DFT results

MS2 run on La2O2Te (I4/mmm, no. 139) finished: cell parameter a = 4.105 Å, unit-cell edge length c = 13.059 Å [observed: a = 4.113, c = 13.08 Å (diffraction)]